[PET-OMAD-S (machine-learned potential)] Nb₃Ru intermetallic in P4/mmm: ΔE_f = -0.18 eV atom⁻¹
[r2SCAN+D3(BJ)-ATM] zinc sulphide in P6₃mc, uniaxially strained by +0.5% along [1-100]: V/N = 19.4 Å³ per atom; vs experiment: unstrained ZnS (16-layer polytype, P63mc): volume 19.78 Å³/atom (diffraction)
[HISS] Ba₂BiNbO₆ (barium bismuth niobium oxide) in R-3, -2% (0001) biaxial strain: computed E_g (direct) = 3.652 eV; vs experiment: Ba2BiNbO6 (double perovskite, R-3): smallest direct gap 3.24 eV (film, UV-vis transmission and reflection)
[HSE06+BSE] ordered AgCl₀.₇₅Br₀.₂₅ in Pm-3m: real part of the complex refractive index at 589 nm with excitonic effects = 2.259